Computed values

## Mn2Se3 (R-3)
r²SCAN results
magnetic moment: 1.44 μB per atom

## Sc5MnCu4(101) surface (P4/mmm), 12.5 Å thin film
PBEsol results
magnetic moment: 0.20 μB per atom

## SmPdP (P6_3/mmc)
r²SCAN results
magnetic moment: 1.81 μB per atom

## Sr3Cr2O8 (C2)
HSE06 results
magnetic moment: 0.15 μB per atom
experiment: Sr3Cr2O8 (monoclinic, orbitally ordered, C2/c): saturation moment per atom 0.1515 μB (single crystal, in a saturating field, 1.5 K, pulsed high-field magnetisation)

## Co3Zn(10-10) surface (R-3m), 5.8 Å thin film
r²SCAN results
magnetic moment: 1.36 μB per atom

## NiAsO4 (I41md)
PBEsol results
magnetic moment: 0.16 μB per atom

## U2Pt2In (P4/mbm)
LDA results
remark: not the ground state
magnetic moment: 0.60 μB per atom

## FeBi2HfO6(010) surface (P2_1/c), 6.0 Å thin film
r²SCAN results
magnetic moment: 0.40 μB per atom

## MnRuNiGa(110) surface (F-43m), 6.2 Å thin film
HSE06 results
magnetic moment: 1.16 μB per atom

## TiAlIr2Co8 (P-4m2)
revTPSS results
remark: doubtful
magnetic moment: 1.10 μB per atom

## MoTlOI4 (C2), atomically thin sheet, 2 ML
LDA results
remark: not the ground state
magnetic moment: 0.13 μB per atom

## Mn5Co6Si(001) surface (Immm), 17.8 Å thin film
r²SCAN results
magnetic moment: 1.92 μB per atom

## Mn2Co(001) surface (I4_1/amd), 5.2 Å thin film
HISS results
remark: not the ground state
magnetic moment: 2.88 μB per atom

## ZrNbNi2Ge4 (P4mm)
r²SCAN results
magnetic moment: 0.17 μB per atom

## Fe6Pt2PdNi (P4mm)
PBEsol results
magnetic moment: 1.79 μB per atom

## B19 TiAu martensite(100) surface, 18.4 Å thin film
AM05 results
magnetic moment: 0.39 μB per atom